Computed values

At the DFT-LDA level, a neutral arsenic monovacancy (V_As) in orthorhombic Al1 As1 Ga1 N1 (space group P2221) (32-atom cell) shows a DOS near E_F (about ±0.4 eV) of 0.142 states/eV per atom. According to Stillinger-Weber (force field), Hg3CdSeSTe2 (space group Pm) has a G_VRH of 18.22 GPa, a polycrystalline Young's modulus (Hill) of 48.51 GPa, a highest zone-center phonon frequency of the computed cell of 338.9 cm-1, a mixing enthalpy with respect to R3m Hg3CdSe2Te2 and R3m Hg3CdS2Te2 of 0.065 meV per atom, a ν (Hill average) of 0.331 and an isotropic aggregate V_P of 3.102 km s⁻¹. At the GGA-PBEsol level, monoclinic Ge1 Hg1 Se1 (space group P21/m) shows a lowest ω_opt(Γ) (< 0 if imaginary) of -87.69 cm-1. At the GGA-PBEsol level, a neutral lanthanum antisite on the indium site (La_In) in cubic Au1 In1 La1 Sr1 (space group F-43m) (32-atom cell) shows a DOS near E_F (about ±0.4 eV) of 0.726 states/eV per atom. At the HSE06 hybrid DFT level, monoclinic Cl9 Cs4 I3 Pb4 (space group Pm) shows a theoretical energy band gap of 3.5 eV. According to r²SCAN+D3(BJ)-ATM, a neutral Si vacancy in AuSiAs (space group P1) (36-atom cell) has a theoretical E_LUMO − E_HOMO of 0.000 eV. According to AM05, Ga substituting for Pd in PdTe2 (space group P-3m1) (1 in 9) has a DOS near E_F (about ±0.4 eV) of 0.485 states/eV per atom. At the GGA-PBEsol level, the monoclinic Ag2 As1 Mn2 S6(110) surface (space group C2/m) (15.2 Å film) (remark: not the ground state) shows a DOS near E_F (about ±0.2 eV) of 0.415 states/eV per atom, a spin polarisation of the electronic states near the Fermi level of -10.45 % and a maximum atom-resolved spin moment of 3.107 μ_B. At the HSE06 hybrid DFT level, the tetragonal In1 Ta3(110) surface (space group P4/mmm) (4.8 Å film) (remark: doubtful: it includes the strain energy of another functional's geometry) shows a surface energy σ of 2.0 J/m². According to SCAN+rVV10, a neutral indium antisite on the ruthenium site (In_Ru) (next to 4 In, 6 Ru and 4 Zr) in tetragonal In1 Ru3 Zr2 (space group P4/mmm) (24-atom cell) has a DOS near E_F (about ±0.4 eV) of 0.285 states/eV per atom. At the GGA-PBEsol level, Sc2IrPt3 (space group R-3m) shows an E_f of -0.9 eV atom⁻¹. At the HISS level, a sheet of Sb2S2Te (space group R3m) (1 layer) shows a theoretical energy band gap of 1.5 eV. At the r²SCAN+D3(BJ)-ATM+SOC level, the hexagonal As2 Au1 Ba2 Cu1(11-20) surface (space group P-6m2) (6.6 Å film) shows an EA of 3.3 eV. At the HSE06 hybrid DFT level, a neutral arsenic monovacancy (V_As) (site 2 of 3) in monoclinic As3 Ga7 In1 Sb5 (space group Pm) (32-atom cell) shows a theoretical E_LUMO − E_HOMO of 0.000 eV. At the GGA-PBEsol level, trigonal Mg6 S1 Se2 Te3 (space group P31m) shows an average volume per atom of 29 Å³/atom. According to DFT-LDA, an ultrathin sheet of orthorhombic Se5 V1 (space group Cmcm) (2 layers) has a theoretical energy band gap of 0.0 eV. At the r2SCAN meta-GGA level, the cubic Bi1 Ga1 Zn1(110) surface (space group F-43m) (18.6 Å film) shows an ionization potential of 4.2 eV. According to GGA-PBEsol, the tetragonal Ce1 Sb1 Te1(100) surface (space group P4/nmm) (8.6 Å film) has a magnetization M of 0.2 μB/atom. According to HSE06 hybrid DFT, neutral interstitial silver (Ag_i) in monoclinic Ag1 In1 Sn2 Te4 (space group P2/m) (32-atom cell) has a DOS near E_F (about ±0.4 eV) of 0.305 states/eV per atom. At the GGA-PBEsol level, monoclinic As1 P3 Sn2 Zn2 (space group C2) shows an E_f of -0.2 eV atom⁻¹. When MoP (hexagonal WC-type, P-6m2) is measured, the Debye temperature is 573 K (single crystal, calorimetric, specific heat). At the r2SCAN meta-GGA level, MoP (space group Pnma) shows a Θ_D (elastic) of 552.6 K. According to r2SCAN meta-GGA, a neutral B interstitial in Sr2Zn4GaSn3 (space group P-4m2) (30-atom cell) has a DOS near E_F (about ±0.4 eV) of 0.242 states/eV per atom. According to HSE06 hybrid DFT, the (010) surface of CuGaSTe (space group Cc) (4.0 Å film) has an avg. NN distance r_NN of 2.294 Å, a geometric slab thickness excluding atomic radii of 2.468 Å and a smallest interatomic separation of 2.192 Å. According to r2SCAN meta-GGA, MnCuIn2 (space group P4/mmm) has an incompressibility of 70 GPa. At the vdW-DF3-opt1 level, Sb substituting for Ta in Ta2AlC MAX phase (space group P63/mmc) (1 in 16) (remark: doubtful: it includes the strain energy of another functional's geometry) shows a substitution energy of 5.0 eV. At the GGA-PBEsol level, a zinc-for-cobalt substitution (Zn_Co) in tetragonal As1 Co2 P1 Sr1 (space group I4mm) (1 in 10) shows a DOS near E_F (about ±0.4 eV) of 0.736 states/eV per atom, a spin polarisation of the electronic states near the Fermi level of 5.17 %, a net spin magnetisation per cell of 3.013 μ_B and a maximum atom-resolved spin moment of 0.372 μ_B. At the GGA-PBEsol level, Ta2PtAl3 (space group P63/mmc) shows an elastic tensor component C33 of 373.4 GPa, an elastic tensor component C44 of 111.5 GPa, a ν (Hill average) of 0.249, an isotropic aggregate V_P of 5.452 km s⁻¹, a speed of sound (shear waves, polycrystal) of 3.150 km s⁻¹ and a Θ_D (elastic) of 419.8 K. At the r²SCAN-L level, tetragonal Ti2 V1 Zr1 (space group P4/mmm) shows a theoretical energy band gap of 0.0 eV. Experiment gives bulk Ba1 O3 Zr1 (cubic perovskite, Pm-3m) a smallest direct gap of 4.86 eV (UV-visible transmittance). At the r2SCAN meta-GGA level, the rhombohedral Ba1 O3 Zr1(11-20) surface (space group R-3c) (8.9 Å film) shows a theoretical minimum direct energy gap of 4.170 eV. According to MACE-MPA-0 (machine-learned potential), Al substituting for Au in A15 V3Au (space group Pm-3n) (1 in 8) has a substitution energy of -0.7 eV. According to HSEsol, the tetragonal Au2 Y1(001) surface (space group I4/mmm) (13.4 Å film) has a DOS near E_F (about ±0.2 eV) of 0.535 states/eV per atom. According to SCAN, the orthorhombic ordered MgS0.5Se0.5(010) surface (space group Pmmn) (16.0 Å film) has an EA of 2.7 eV.